Relaxed structures from a DFT study of I on S's site in MoS2 (R3m)

They can include metastable forms and reference structures, such as a clean host or a free molecule. Learned potentials proposed many of the starting structures, and made any amorphous part.

A periodic cell (IMo32S63, atomic moments summing to 0.9 μB), relaxed in r2SCAN+rVV10 with forces of up to 0.11 eV/Å left:
96
Lattice="-12.7017 0 0 -6.3508 -11 0 -6.3508 -3.6667 12.3898" pbc="T T T"
Mo -19.053 -11.001 0.013
Mo -15.878 -11.002 0.02
Mo -9.527 -11.002 0.02
Mo -17.466 -8.251 0.02
Mo -14.293 -8.254 0.037
Mo -11.111 -8.253 0.04
Mo -7.938 -8.251 0.02
Mo -12.701 -5.498 0.033
Mo -9.516 -5.495 0.039
Mo -6.351 -5.501 0.025
Mo -3.187 -5.495 0.037
Mo -14.29 -2.752 0.021
Mo -11.114 -2.751 0.02
Mo -4.763 -2.75 0.024
Mo -7.939 -2.75 0.025
Mo -6.352 -0.011 0.038
S -15.883 -9.171 1.579
S -12.702 -9.173 1.592
S -9.52 -9.172 1.58
S -6.351 -9.173 1.571
S -14.293 -6.415 1.588
S -11.111 -6.415 1.59
S -7.932 -6.422 1.583
S -4.77 -6.422 1.583
S -12.702 -3.663 1.579
S -9.526 -3.66 1.582
S -6.351 -3.667 1.578
S -3.176 -3.66 1.582
S -11.118 -0.916 1.572
S -7.945 -0.921 1.583
S -4.757 -0.921 1.583
S -1.584 -0.916 1.572
S -15.872 -10.997 4.631
S -12.7 -11.003 4.62
S -9.524 -10.994 4.634
S -7.94 -8.25 4.628
S -17.461 -8.246 4.622
S -14.29 -8.245 4.617
S -11.114 -8.246 4.617
S -15.885 -5.497 4.617
S -12.702 -5.5 4.613
S -9.517 -5.496 4.615
S -6.35 -5.5 4.632
S -14.308 -2.761 4.605
S -11.096 -2.757 4.61
S -7.936 -2.748 4.629
S -4.764 -2.747 4.63
S -19.048 -10.996 4.711
Mo -12.716 -1.908 6.141
Mo -14.277 -10.075 6.173
Mo -11.125 -10.076 6.174
Mo -17.415 -10.034 6.198
Mo -7.982 -10.043 6.205
Mo -15.875 -7.321 6.173
Mo -12.704 -7.328 6.169
Mo -9.532 -7.32 6.173
Mo -6.351 -7.332 6.187
Mo -14.296 -4.588 6.167
Mo -11.11 -4.59 6.165
Mo -7.938 -4.58 6.18
Mo -4.763 -4.58 6.181
Mo -9.521 -1.832 6.183
Mo -6.351 -1.833 6.181
Mo -3.178 -1.833 6.183
S -15.83 -10.992 7.734
S -12.702 -10.995 7.733
S -9.573 -10.994 7.736
S -17.443 -8.204 7.746
S -14.282 -8.24 7.728
S -11.124 -8.241 7.728
S -7.964 -8.202 7.743
S -15.872 -5.494 7.731
S -12.703 -5.5 7.723
S -9.532 -5.495 7.731
S -6.351 -5.494 7.739
S -14.299 -2.777 7.732
S -11.112 -2.779 7.72
S -7.936 -2.75 7.738
S -4.765 -2.75 7.739
I -19.053 -10.951 8.214
S -19.051 -12.854 10.894
S -22.223 -12.833 10.858
S -15.881 -12.832 10.859
S -12.701 -12.831 10.851
S -20.66 -10.075 10.889
S -17.444 -10.075 10.891
S -14.287 -10.081 10.861
S -11.115 -10.081 10.86
S -19.052 -7.34 10.856
S -15.872 -7.336 10.861
S -12.702 -7.334 10.86
S -9.531 -7.336 10.861
S -17.462 -4.587 10.852
S -14.286 -4.586 10.86
S -11.117 -4.586 10.86
S -7.941 -4.587 10.852

A periodic cell (IMo16S31, charge +1), relaxed in HSE06:
48
Lattice="6.3508 -3.6667 -6.1949 0 7.3333 -6.1949 6.3508 3.6667 6.1949" pbc="T T T"
S 4.778 0.922 -7.737
S 7.927 0.921 -7.737
S 3.188 3.675 -7.737
S 9.517 3.675 -7.737
S 4.763 6.404 -7.737
S 7.942 6.405 -7.737
S 6.352 3.667 -7.635
Mo 3.192 1.839 -6.195
Mo 6.353 1.778 -6.172
Mo 9.516 1.839 -6.195
Mo 4.718 4.61 -6.173
Mo 7.989 4.61 -6.173
Mo 6.354 7.319 -6.196
S 6.353 -1.849 -4.687
S 4.742 0.863 -4.66
S 7.965 0.864 -4.66
S 3.124 3.672 -4.659
S 9.582 3.671 -4.66
S 1.577 6.421 -4.687
S 11.129 6.421 -4.686
S 4.731 6.462 -4.66
S 7.974 6.464 -4.661
I 6.353 3.665 -4.244
S 3.179 1.834 -1.566
S 9.525 1.834 -1.566
S 6.353 7.332 -1.565
S 6.352 1.808 -1.532
S 4.742 4.598 -1.532
S 7.963 4.597 -1.532
Mo 3.169 0.004 -0.026
Mo 9.538 0.004 -0.026
Mo 1.591 2.737 -0.026
Mo 4.761 2.747 -0.019
Mo 7.945 2.746 -0.019
Mo 11.115 2.736 -0.026
Mo 6.353 5.505 -0.016
Mo 4.777 8.251 -0.025
Mo 7.931 8.251 -0.025
S 3.174 1.83 1.512
S 6.353 1.836 1.52
S 9.532 1.83 1.513
S 4.767 4.581 1.521
S 7.939 4.581 1.52
S 6.354 7.337 1.515
S 4.764 2.748 4.626
S 7.94 2.748 4.626
S 6.353 5.499 4.625
Mo 6.353 3.664 6.16

A periodic cell (IMo16S31, net moment 1 μB), relaxed in HSE06 with forces of up to 0.17 eV/Å left:
48
Lattice="6.3508 -3.6667 -6.1949 0 7.3333 -6.1949 6.3508 3.6667 6.1949" pbc="T T T"
S 3.181 3.666 -7.734
S 4.765 6.407 -7.734
S 7.94 6.414 -7.742
S 6.353 3.667 -7.643
Mo 6.348 1.743 -6.233
Mo 3.173 1.837 -6.192
Mo 4.708 4.616 -6.174
Mo 8.001 4.625 -6.186
Mo 6.352 7.326 -6.188
S 6.352 -1.841 -4.694
S 4.755 0.878 -4.673
S 7.949 0.878 -4.677
S 3.123 3.669 -4.663
S 9.581 3.672 -4.67
S 1.576 6.421 -4.687
S 11.127 6.422 -4.689
S 4.736 6.459 -4.658
S 7.97 6.457 -4.659
I 6.352 3.703 -4.205
S 3.188 1.833 -1.561
S 9.517 1.835 -1.562
S 1.605 4.576 -1.56
S 11.1 4.576 -1.562
S 6.354 7.326 -1.561
S 6.353 1.81 -1.521
S 4.751 4.587 -1.528
S 7.957 4.588 -1.526
S 3.178 7.33 -1.542
Mo 3.172 0.006 -0.022
Mo 9.534 0.007 -0.024
Mo 1.595 2.739 -0.029
Mo 4.766 2.745 -0.007
Mo 7.942 2.745 -0.006
Mo 11.109 2.74 -0.028
Mo 3.184 5.5 -0.001
Mo 6.355 5.497 -0.011
Mo 4.777 8.253 -0.027
Mo 7.931 8.251 -0.024
S 3.172 1.83 1.517
S 6.353 1.832 1.534
S 9.534 1.829 1.518
S 4.77 4.579 1.531
S 7.936 4.579 1.533
S 6.352 7.337 1.514
S 7.942 2.749 4.631
S 4.763 2.751 4.629
S 6.352 5.501 4.629
Mo 6.353 3.666 6.159

A periodic cell (IMo16S31, charge -3), relaxed in HSE06:
48
Lattice="6.3508 -3.6667 -6.1949 0 7.3333 -6.1949 6.3508 3.6667 6.1949" pbc="T T T"
S 6.349 3.703 -7.636
Mo 6.378 1.752 -6.242
Mo 9.521 1.842 -6.205
Mo 4.578 4.586 -6.233
Mo 8.114 4.576 -6.218
S 6.354 -1.857 -4.704
S 4.775 0.882 -4.697
S 7.941 0.875 -4.681
S 1.576 6.404 -4.7
S 4.729 6.428 -4.692
S 7.975 6.432 -4.693
S 11.128 6.403 -4.697
S 3.12 3.639 -4.629
S 9.586 3.635 -4.626
I 6.358 3.712 -4.209
S 4.776 -0.906 -1.552
S 3.197 1.829 -1.559
S 9.512 1.831 -1.559
S 1.606 4.564 -1.579
S 11.104 4.579 -1.563
S 3.209 7.299 -1.605
S 9.486 7.295 -1.608
S 4.762 10.063 -1.574
S 7.94 10.063 -1.573
S 7.926 -0.911 -1.543
S 6.353 1.81 -1.545
S 4.751 4.575 -1.524
S 7.952 4.571 -1.529
S 6.348 7.31 -1.549
Mo 3.171 -0.012 -0.034
Mo 6.348 0.023 0.005
Mo 9.541 -0.011 -0.033
Mo 1.582 2.737 -0.039
Mo 4.801 2.736 -0.007
Mo 7.907 2.736 -0.008
Mo 11.132 2.738 -0.039
Mo 6.357 5.469 -0.005
Mo 9.518 5.513 -0.009
Mo 4.735 8.219 -0.03
Mo 7.966 8.217 -0.031
S 3.173 1.821 1.506
S 9.539 1.823 1.506
S 4.756 4.574 1.525
S 7.947 4.571 1.529
S 6.351 7.328 1.503
S 6.353 1.823 1.553
S 6.354 5.481 4.617
Mo 6.35 3.65 6.146

A periodic cell (IMo16S31, charge -1), relaxed in HSE06 with forces of up to 0.15 eV/Å left:
48
Lattice="6.3508 -3.6667 -6.1949 0 7.3333 -6.1949 6.3508 3.6667 6.1949" pbc="T T T"
S 4.766 0.922 -7.742
S 6.353 3.661 -7.656
S 7.941 6.402 -7.747
Mo 6.444 1.737 -6.229
Mo 9.478 1.82 -6.207
Mo 4.677 4.599 -6.234
Mo 8.002 4.6 -6.178
Mo 6.358 7.322 -6.197
S 6.356 -1.853 -4.703
S 4.773 0.884 -4.714
S 3.124 3.662 -4.677
S 9.574 3.655 -4.661
S 1.578 6.414 -4.699
S 4.736 6.425 -4.687
S 7.972 6.449 -4.668
S 11.129 6.406 -4.699
S 7.963 0.854 -4.635
I 6.374 3.672 -4.194
S 4.77 -0.923 -1.558
S 3.187 1.825 -1.572
S 9.513 1.834 -1.565
S 1.605 4.548 -1.605
S 7.951 4.57 -1.551
S 3.166 7.323 -1.559
S 6.345 7.312 -1.565
S 9.506 7.314 -1.563
S 4.757 10.067 -1.57
S 6.355 1.801 -1.535
S 4.741 4.584 -1.516
Mo 3.172 -0.009 -0.038
Mo 9.538 -0.001 -0.03
Mo 1.597 2.736 -0.036
Mo 4.772 2.727 -0.014
Mo 7.93 2.742 -0.012
Mo 11.123 2.731 -0.04
Mo 6.377 5.479 -0.012
Mo 9.493 5.496 -0.008
Mo 4.764 8.232 -0.033
Mo 7.928 8.244 -0.035
S 3.171 1.817 1.507
S 6.352 1.82 1.531
S 9.535 1.831 1.509
S 4.755 4.573 1.507
S 7.938 4.568 1.545
S 6.353 7.327 1.51
S 7.938 2.74 4.611
S 6.357 5.49 4.615
Mo 6.353 3.656 6.147

A periodic cell (IMo16S31, charge -1, net moment 2 μB), relaxed in HSE06 with forces of up to 0.11 eV/Å left:
48
Lattice="6.3508 -3.6667 -6.1949 0 7.3333 -6.1949 6.3508 3.6667 6.1949" pbc="T T T"
S 6.345 3.666 -7.669
Mo 6.378 1.739 -6.233
Mo 4.66 4.617 -6.234
Mo 8.032 4.593 -6.235
S 6.352 -1.856 -4.7
S 4.766 0.869 -4.689
S 7.959 0.864 -4.677
S 3.129 3.661 -4.674
S 9.57 3.655 -4.674
S 1.578 6.409 -4.701
S 4.73 6.438 -4.682
S 7.974 6.427 -4.692
S 11.125 6.407 -4.7
I 6.346 3.661 -4.184
S 4.768 -0.898 -1.565
S 7.931 -0.908 -1.557
S 3.193 1.832 -1.565
S 9.516 1.832 -1.568
S 1.613 4.562 -1.569
S 11.101 4.575 -1.562
S 3.2 7.304 -1.568
S 6.349 7.305 -1.563
S 9.496 7.303 -1.569
S 4.761 10.067 -1.574
S 6.354 1.812 -1.527
S 4.756 4.575 -1.526
S 7.95 4.578 -1.523
Mo 3.172 0.001 -0.035
Mo 6.348 0.003 0.002
Mo 9.537 -0.001 -0.037
Mo 1.597 2.729 -0.034
Mo 4.773 2.74 -0.006
Mo 7.938 2.739 -0.007
Mo 11.115 2.729 -0.037
Mo 3.187 5.479 -0.001
Mo 6.351 5.482 -0.004
Mo 9.517 5.49 -0.001
Mo 4.776 8.231 -0.034
Mo 7.924 8.232 -0.035
S 3.172 1.818 1.511
S 6.355 1.826 1.535
S 9.54 1.819 1.51
S 4.769 4.568 1.537
S 7.938 4.569 1.534
S 6.35 7.33 1.512
S 7.941 2.737 4.623
S 6.353 5.489 4.62
Mo 6.352 3.652 6.149

A periodic cell (IMo16S31, charge +1), relaxed in DD-RSH-CAM:
48
Lattice="6.3508 -3.6667 -6.1949 0 7.3333 -6.1949 6.3508 3.6667 6.1949" pbc="T T T"
S 4.778 0.922 -7.736
S 7.927 0.921 -7.737
S 3.188 3.675 -7.736
S 9.517 3.675 -7.736
S 4.763 6.404 -7.737
S 7.942 6.405 -7.737
S 6.352 3.667 -7.635
Mo 3.192 1.839 -6.195
Mo 6.353 1.778 -6.172
Mo 9.516 1.839 -6.195
Mo 4.718 4.61 -6.173
Mo 7.989 4.61 -6.173
Mo 6.354 7.319 -6.196
S 6.353 -1.849 -4.688
S 4.742 0.863 -4.661
S 7.965 0.864 -4.661
S 3.124 3.672 -4.659
S 9.582 3.671 -4.66
S 1.577 6.421 -4.687
S 11.129 6.421 -4.687
S 4.731 6.462 -4.661
S 7.974 6.464 -4.661
I 6.353 3.665 -4.244
S 3.179 1.834 -1.566
S 9.525 1.834 -1.566
S 6.353 7.332 -1.564
S 6.352 1.808 -1.532
S 4.742 4.598 -1.532
S 7.963 4.597 -1.531
Mo 3.169 0.004 -0.026
Mo 9.538 0.004 -0.026
Mo 1.591 2.737 -0.026
Mo 4.761 2.747 -0.019
Mo 7.945 2.746 -0.019
Mo 11.115 2.736 -0.026
Mo 6.353 5.505 -0.016
Mo 4.777 8.251 -0.025
Mo 7.931 8.251 -0.025
S 3.174 1.83 1.512
S 6.352 1.836 1.519
S 9.532 1.83 1.512
S 4.767 4.581 1.52
S 7.939 4.581 1.52
S 6.354 7.337 1.515
S 4.764 2.748 4.626
S 7.94 2.748 4.626
S 6.353 5.499 4.626
Mo 6.353 3.664 6.16

A periodic cell (IMo16S31, net moment 1 μB), relaxed in DD-RSH-CAM with forces of up to 0.16 eV/Å left:
48
Lattice="6.3508 -3.6667 -6.1949 0 7.3333 -6.1949 6.3508 3.6667 6.1949" pbc="T T T"
S 3.181 3.667 -7.734
S 4.765 6.407 -7.734
S 7.94 6.415 -7.743
S 6.354 3.668 -7.642
Mo 6.348 1.744 -6.232
Mo 3.174 1.837 -6.192
Mo 4.707 4.616 -6.175
Mo 8.002 4.626 -6.188
Mo 6.352 7.326 -6.188
S 6.352 -1.841 -4.694
S 4.754 0.878 -4.673
S 7.95 0.878 -4.677
S 3.122 3.67 -4.664
S 9.581 3.672 -4.671
S 1.576 6.421 -4.688
S 11.127 6.422 -4.689
S 4.735 6.459 -4.659
S 7.97 6.457 -4.66
I 6.352 3.7 -4.201
S 3.188 1.833 -1.56
S 9.516 1.835 -1.561
S 1.605 4.577 -1.56
S 11.1 4.576 -1.562
S 6.354 7.325 -1.561
S 6.353 1.809 -1.52
S 4.75 4.588 -1.527
S 7.958 4.588 -1.524
S 3.178 7.331 -1.543
Mo 3.172 0.005 -0.022
Mo 9.534 0.007 -0.024
Mo 1.594 2.738 -0.029
Mo 4.767 2.745 -0.007
Mo 7.942 2.745 -0.005
Mo 11.11 2.74 -0.028
Mo 3.183 5.501 -0.001
Mo 6.355 5.497 -0.01
Mo 4.777 8.254 -0.027
Mo 7.93 8.251 -0.024
S 3.172 1.83 1.516
S 6.353 1.832 1.534
S 9.535 1.829 1.517
S 4.77 4.58 1.53
S 7.936 4.579 1.533
S 6.351 7.338 1.514
S 7.942 2.749 4.631
S 4.763 2.751 4.629
S 6.351 5.501 4.629
Mo 6.353 3.666 6.159

A periodic cell (IMo16S31, charge -3), relaxed in DD-RSH-CAM with forces of up to 0.13 eV/Å left:
48
Lattice="6.3508 -3.6667 -6.1949 0 7.3333 -6.1949 6.3508 3.6667 6.1949" pbc="T T T"
S 6.35 3.694 -7.642
Mo 6.373 1.749 -6.242
Mo 3.179 1.843 -6.206
Mo 9.512 1.84 -6.208
Mo 4.605 4.594 -6.238
Mo 8.091 4.584 -6.226
S 6.353 -1.855 -4.701
S 4.774 0.881 -4.691
S 7.94 0.876 -4.678
S 1.576 6.405 -4.695
S 4.733 6.425 -4.687
S 7.973 6.428 -4.69
S 11.129 6.403 -4.693
S 3.132 3.643 -4.637
S 9.575 3.639 -4.634
I 6.356 3.7 -4.18
S 4.772 -0.907 -1.562
S 7.929 -0.911 -1.552
S 3.199 1.83 -1.558
S 9.509 1.83 -1.559
S 1.601 4.563 -1.584
S 11.106 4.574 -1.57
S 3.201 7.303 -1.603
S 6.349 7.313 -1.55
S 9.496 7.3 -1.604
S 4.762 10.064 -1.578
S 7.94 10.065 -1.576
S 6.352 1.807 -1.545
S 4.75 4.576 -1.525
S 7.955 4.572 -1.53
Mo 3.169 -0.017 -0.031
Mo 6.348 0.012 0
Mo 9.544 -0.017 -0.032
Mo 1.578 2.736 -0.039
Mo 4.802 2.736 -0.005
Mo 7.907 2.735 -0.006
Mo 11.133 2.735 -0.04
Mo 6.359 5.473 -0.002
Mo 4.736 8.225 -0.031
Mo 7.966 8.224 -0.031
S 3.173 1.823 1.508
S 9.537 1.824 1.507
S 4.754 4.58 1.527
S 7.951 4.575 1.532
S 6.352 7.331 1.507
S 6.353 1.815 1.554
S 6.353 5.481 4.612
Mo 6.35 3.652 6.147

A periodic cell (IMo16S31, charge -1), relaxed in DD-RSH-CAM with forces of up to 0.11 eV/Å left:
48
Lattice="6.3508 -3.6667 -6.1949 0 7.3333 -6.1949 6.3508 3.6667 6.1949" pbc="T T T"
S 4.77 6.41 -7.752
S 7.941 6.402 -7.75
S 4.766 0.921 -7.743
S 6.354 3.661 -7.656
Mo 6.439 1.74 -6.226
Mo 9.476 1.821 -6.207
Mo 4.68 4.599 -6.233
Mo 8.003 4.6 -6.18
Mo 6.359 7.322 -6.198
S 6.356 -1.853 -4.702
S 4.772 0.882 -4.712
S 3.125 3.662 -4.676
S 9.573 3.656 -4.661
S 1.578 6.414 -4.697
S 4.736 6.426 -4.688
S 7.972 6.448 -4.667
S 11.129 6.406 -4.7
S 7.962 0.854 -4.635
I 6.375 3.67 -4.192
S 3.187 1.826 -1.571
S 9.512 1.833 -1.566
S 1.602 4.55 -1.604
S 7.952 4.57 -1.551
S 3.166 7.324 -1.56
S 6.345 7.313 -1.566
S 9.507 7.315 -1.562
S 4.757 10.067 -1.57
S 6.355 1.801 -1.535
S 4.741 4.586 -1.514
Mo 3.17 -0.01 -0.038
Mo 9.536 -0.002 -0.031
Mo 1.595 2.736 -0.036
Mo 4.771 2.727 -0.014
Mo 7.93 2.742 -0.012
Mo 11.123 2.73 -0.04
Mo 6.379 5.48 -0.011
Mo 9.495 5.496 -0.008
Mo 4.765 8.232 -0.034
Mo 7.928 8.243 -0.035
S 3.17 1.817 1.507
S 6.352 1.82 1.531
S 9.535 1.83 1.51
S 4.755 4.574 1.506
S 7.939 4.568 1.546
S 6.353 7.328 1.511
S 7.938 2.739 4.609
S 6.357 5.49 4.614
Mo 6.355 3.656 6.146

A periodic cell (IMo16S31, charge -1, net moment 2 μB), relaxed in DD-RSH-CAM with forces of up to 0.10 eV/Å left:
48
Lattice="6.3508 -3.6667 -6.1949 0 7.3333 -6.1949 6.3508 3.6667 6.1949" pbc="T T T"
S 6.346 3.666 -7.669
Mo 6.373 1.739 -6.234
Mo 4.663 4.617 -6.235
Mo 8.032 4.595 -6.236
S 6.352 -1.857 -4.701
S 4.766 0.868 -4.689
S 7.957 0.864 -4.679
S 3.131 3.661 -4.675
S 9.57 3.655 -4.675
S 1.578 6.409 -4.702
S 4.731 6.438 -4.682
S 7.974 6.427 -4.691
S 11.126 6.407 -4.701
I 6.347 3.661 -4.177
S 4.769 -0.897 -1.566
S 7.932 -0.907 -1.558
S 3.193 1.832 -1.565
S 9.515 1.832 -1.568
S 1.612 4.563 -1.569
S 11.1 4.573 -1.563
S 3.2 7.304 -1.568
S 6.349 7.305 -1.563
S 9.497 7.303 -1.569
S 4.761 10.067 -1.573
S 6.354 1.812 -1.525
S 4.755 4.575 -1.525
S 7.951 4.578 -1.521
Mo 3.172 0.001 -0.036
Mo 6.349 0.003 0.002
Mo 9.537 -0.001 -0.037
Mo 1.597 2.729 -0.034
Mo 4.773 2.74 -0.006
Mo 7.937 2.739 -0.007
Mo 11.115 2.729 -0.037
Mo 3.187 5.48 -0.001
Mo 6.351 5.482 -0.004
Mo 9.519 5.489 -0.001
Mo 4.777 8.232 -0.034
Mo 7.925 8.231 -0.035
S 3.171 1.818 1.51
S 6.354 1.826 1.535
S 9.54 1.818 1.51
S 4.768 4.569 1.537
S 7.939 4.569 1.534
S 6.35 7.33 1.512
S 7.941 2.736 4.623
S 6.353 5.489 4.62
Mo 6.352 3.652 6.148
